Simulation summary

Li3RhO4 [#65] by DFT-HSE06 (remark: not the ground state) => computed electronic band gap 1.7 eV
ScAgTe2 [R3m] by AM05 (remark: doubtful: the gap is so narrow that the bands may be crossed or inverted) => computed electronic band gap 0.1 eV
BaSiTe3 [#12] by DFT-HSE06 => computed electronic band gap 1.7 eV
YScIn2N4 [P2/m], +1.2% biaxial strain in the (001) plane by r²SCAN0 => computed electronic band gap 3.7 eV
YZrZn6 [#187] by HISS+SOC => computed electronic band gap 0.0 eV
BaCdMgTe3 [#63] by DFT-HSE06 => computed electronic band gap 1.6 eV
PNO [#24], (010)-plane biaxial strain: -3%, cell clamped out of plane by DFT-PBEsol => computed electronic band gap 4.8 eV
YbHgSn [#186], (0001)-plane biaxial strain: +2%, cell clamped out of plane by DFT-HSE06 => computed electronic band gap 0.0 eV
MgBeGe2P4 [#82], -1% biaxial strain parallel to (110) by DFT-HSE06 => computed electronic band gap 1.8 eV
Lu2Ga [#139] by optPBE-vdW => computed electronic band gap 0.0 eV
Ba3In2O6 [#139], -2% biaxial strain parallel to (110) by DFT-HSE06 => computed electronic band gap 2.1 eV; vs expt.: unstrained Ba3In2O6 (tetragonal, I4/mmm): band gap = 2.8 eV (powder)
WSSe [#160], (0001)-plane biaxial strain: +1.5%, cell clamped out of plane by HSE06+D3(BJ) => computed electronic band gap 1.3 eV; vs expt.: WSSe (R3m): optical gap = 1.77 eV (film, 1 layer, 295 K, micro-photoluminescence peak)
Ca3Cu2Zn2P4 [#164] by HISS => computed electronic band gap 1.0 eV
BaAgZn2 [#225] by DFT-HSE06 => computed electronic band gap 0.0 eV
InSbSe3 [#11] by HSE06+D3(BJ) => computed electronic band gap 0.2 eV; vs expt.: InSbSe3 (Pnma): band gap = 0.92 eV (optical measurement)
LiCu2Si [#225] by r²SCAN-L => computed electronic band gap 0.0 eV